Calculations on high quartz (SiO$_{2}$) with SevenNet-0 (machine-learned potential) yield a volume of 14.0 Å3/atom. In the lab, SiO2 (P6222) shows a volume of 13.23 Å³/atom (diffraction).
Calculations on Nb2O5 (I4/mmm) with PBEsol yield a volume of 18.8 Å3/atom. In the lab, Nb2O5 (C2/c) shows a volume of 11.91 Å³/atom (diffraction).
With PET-MAD-S 1.6 (machine-learned potential), we obtain for InGa$_{2}$N$_{2}$As (P3m1, trigonal) (-1% biaxial strain parallel to (11$\bar{2}$0)) a volume of 16.0 Å3/atom.
Calculations on Fe$_{6}$PtCo (P4/mmm, tetragonal) with PET-OMat-S (machine-learned potential) yield a volume of 12.3 Å3/atom.
With PBE, we obtain for CsPbI3 (Amm2) (remark: doubtful) a volume of 50.9 Å3/atom. Experimentally, CsPbI3 (Pnma) has a volume of 44.51 Å³/atom (295 K, diffraction).
Calculations on ordered W$_{0.5}$Mo$_{0.5}$STe (P$\bar{6}$m2, hexagonal) (+0.8% biaxial strain parallel to (0001)) with r²SCAN+rVV10 yield a volume of 21.8 Å3/atom.
Calculations on NaMgAs (P4/nmm, tetragonal) ([001] axis strained uniaxially by -0.75%) with PET-MAD-S 1.6 (machine-learned potential) yield a volume of 22.6 Å3/atom. Experimentally, unstrained NaMgAs (P4/nmm) has a volume of 23.26 Å³/atom (diffraction).
With PET-OMat-S (machine-learned potential), we obtain for CrTi$_{3}$HfN$_{5}$ (I4mm, tetragonal) a volume of 10.0 Å3/atom.
With PBEsol, we obtain for cubic LaAlO$_{3}$ (Pm$\bar{3}$m, cubic) ([110] axis strained uniaxially by -1.5%) a volume of 10.6 Å3/atom. Measurements on unstrained LaAlO3 (Pm-3m) find a volume of 11.11 Å³/atom (diffraction).
Calculations on YScSi2O7 (C2) with PBEsol yield a volume of 12.1 Å3/atom.
With MACE-MPA-0 (machine-learned potential), we obtain for ordered In$_{0.5}$Al$_{1.5}$Se$_{3}$ (Cm, monoclinic) a volume of 24.2 Å3/atom.
With PBE, we obtain for VSiC$_{2}$ (P3m1, trigonal) a volume of 11.1 Å3/atom.
Calculations on NiCu (P-6m2) with PBEsol yield a volume of 10.8 Å3/atom.
With MACE-MPA-0 (machine-learned potential), we obtain for Ga$_{5}$AlAs$_{3}$Sb$_{3}$ (P3m1, trigonal) a volume of 26.6 Å3/atom.
Calculations on ordered In$_{0.5}$Ga$_{0.5}$Se$_{0.5}$Te$_{0.5}$ (Fmmm, orthorhombic) with PBE yield a volume of 29.2 Å3/atom.
Calculations on NaAu (Fd$\bar{3}$m, cubic) with PBEsol yield a volume of 19.5 Å3/atom.
Calculations on hexagonal PtSn with PW91 yield a volume of 21.1 Å3/atom. Experiment gives it a volume of 19.81 Å³/atom (diffraction).
With PET-MAD-S 1.6 (machine-learned potential), we obtain for Nb$_{3}$CN$_{2}$ (P$\bar{3}$m1, trigonal) (-2.4% biaxial strain parallel to (0001)) a volume of 10.9 Å3/atom.
With r²SCAN, we obtain for ordered In$_{0.5}$Ga$_{0.5}$P (Pmn2$_{1}$, orthorhombic) (-2.25% biaxial strain parallel to (001)) a volume of 22.3 Å3/atom.
Calculations on ZrO$_{2}$ (Pca2$_{1}$, orthorhombic) ([100] axis strained uniaxially by +2.4%) with MACE-MPA-0 (machine-learned potential) yield a volume of 12.0 Å3/atom. Experiment gives unstrained ZrO2 (Pca21) a volume of 11.28 Å³/atom (diffraction).
Calculations on Pb3ZrHf2O9 (Amm2) with SevenNet-l3i5 (machine-learned potential) yield a volume of 14.8 Å3/atom.
Calculations on Fe$_{4}$CdB$_{4}$Pb (Cmmm, orthorhombic) (under 16 GPa pressure) with PBE yield a volume of 10.1 Å3/atom.
Calculations on rock-salt RbF (Fm$\bar{3}$m, cubic) with r²SCAN yield a volume of 22.4 Å3/atom. In experiments on RbF (Fm-3m), the volume is 22.43 Å³/atom (diffraction).
Calculations on Pb$_{3}$HfTi$_{2}$O$_{9}$ (Cmm2, orthorhombic) with SevenNet-0 (machine-learned potential) yield a volume of 13.8 Å3/atom.